Calculated properties

Task: estimate the r2SCAN result for Ti2Na2Sb2O in I4/mmm, no. 139.
Answer: atomic volume 20.5 Å³/atom
Experiment gives it a volume of 20.40 Å³/atom (diffraction).

Task: estimate the r2SCAN result for Al3Pd12Cr in P4/mmm, no. 123.
Answer: atomic volume 14.6 Å³/atom